{"compound": "HfTeSe₄", "space_group": "P2/m", "method": "HSE06+D3", "energy of formation [eV/atom]": -0.7}
{"compound": "Sc3Ga", "space_group": "P63/mmc", "method": "DFT (r2SCAN)", "energy of formation [eV/atom]": -0.4}
{"compound": "RhPt7", "space_group": "Fm-3m", "method": "DFT (r2SCAN)", "energy of formation [eV/atom]": 0.0}
{"compound": "β-silver orthomolybdate", "measured": "formation enthalpy = -840.9 kJ/mol, or -1.245 eV per atom", "method": "r²SCAN+U+rVV10", "energy of formation [eV/atom]": -1.2}
{"compound": "CuNbO₃F", "space_group": "P1̄", "method": "r²SCAN+rVV10", "energy of formation [eV/atom]": -2.3}
{"compound": "zinc oxysulphate", "space_group": "P2₁/m", "measured": "Zn3O(SO4)2 (phase not stated): formation enthalpy = -1.7178 eV/atom (298 K)", "method": "r²SCAN+rVV10", "energy of formation [eV/atom]": -1.6}
{"compound": "Sn₇WO₁₆", "space_group": "Immm", "method": "r²SCANh", "energy of formation [eV/atom]": -1.9}
{"compound": "HfZrSb", "space_group": "Pnma", "method": "DFT (r2SCAN)", "energy of formation [eV/atom]": -0.6}
{"compound": "Mn₇GeN₂", "space_group": "Fm3̄m", "method": "r²SCAN+rVV10", "energy of formation [eV/atom]": -0.3}
{"compound": "Zn₂Ge₂AsP₃", "space_group": "C2", "method": "DFT (r2SCAN)", "energy of formation [eV/atom]": -0.3}
{"compound": "GdBiSe₃", "space_group": "R3m", "method": "r²SCAN+rVV10", "energy of formation [eV/atom]": -1.2}
{"compound": "CaMg₂₃Zn₈S₃₂", "space_group": "P4̄2m", "method": "r²SCANh", "energy of formation [eV/atom]": -1.5}
{"compound": "LuGaO3", "space_group": "P63cm", "method": "r²SCAN+rVV10", "energy of formation [eV/atom]": -3.1}
{"compound": "Sc₃AgN", "space_group": "Imma", "method": "DFT (r2SCAN)", "energy of formation [eV/atom]": -1.0}
{"compound": "realgar (As4S4)", "space_group": "P21/c", "measured": "formation enthalpy = -30.9 kJ/mol for AsS (realgar, 298.15 K)", "method": "r²SCAN+rVV10", "energy of formation [eV/atom]": -0.1}
{"compound": "BaSn2Bi", "space_group": "Cm", "method": "r²SCAN+rVV10", "energy of formation [eV/atom]": -0.5}
{"compound": "Ta₃GaN", "space_group": "Cmcm", "method": "DFT (r2SCAN)", "energy of formation [eV/atom]": -0.7}
{"compound": "Pd₅PbSe₂", "space_group": "I4/mmm", "method": "DFT (r2SCAN)", "energy of formation [eV/atom]": -0.3}
{"compound": "Ta₄Nb₃V", "space_group": "P4/mmm", "method": "DFT (r2SCAN)", "energy of formation [eV/atom]": 0.0}
{"compound": "Sr₂CuGa₃", "space_group": "Fmmm", "method": "DFT (r2SCAN)", "energy of formation [eV/atom]": -0.4}
{"compound": "BaSiO3", "space_group": "P212121", "measured": "formation enthalpy = -1623.6 kJ/mol, or -3.3655 eV/atom (298 K)", "method": "DFT (r2SCAN)", "energy of formation [eV/atom]": -3.2}
{"compound": "LiSrGaN2", "space_group": "P21/c", "method": "DFT (r2SCAN)", "energy of formation [eV/atom]": -0.7}
{"compound": "Tb₂CuGe₄O₁₂", "space_group": "P1̄", "method": "hybrid DFT (HSE06)", "energy of formation [eV/atom]": -2.2}
{"compound": "Ag₂CdSiO₄", "space_group": "I4̄", "method": "DFT (r2SCAN)", "energy of formation [eV/atom]": -1.5}
{"compound": "Bi₃GaS₆", "space_group": "Cmc2₁", "method": "r²SCAN+rVV10", "energy of formation [eV/atom]": -0.5}
{"compound": "Ni₃AlO₆", "space_group": "R3", "method": "r²SCANh", "energy of formation [eV/atom]": -1.7}
{"compound": "La2Ta2(TeO4)(PO4)4(SO4)", "space_group": "P1", "method": "hybrid DFT (HSE06)", "energy of formation [eV/atom]": -2.4}
{"compound": "Si2Te", "space_group": "Cmcm", "method": "optB86b-vdW", "energy of formation [eV/atom]": 0.0}
{"compound": "Cu₂ZnGeTe₃S", "space_group": "Cm", "method": "hybrid DFT (HSE06)", "energy of formation [eV/atom]": -0.3}
{"compound": "zinc metavanadate", "space_group": "P1̄", "method": "r²SCAN+U", "energy of formation [eV/atom]": -2.2}
{"compound": "Pd₃Se₂", "space_group": "Cmcm", "method": "DFT (r2SCAN)", "energy of formation [eV/atom]": -0.3}
{"compound": "KZn(CO3)F", "space_group": "P-6c2", "method": "r²SCAN+rVV10", "energy of formation [eV/atom]": -2.0}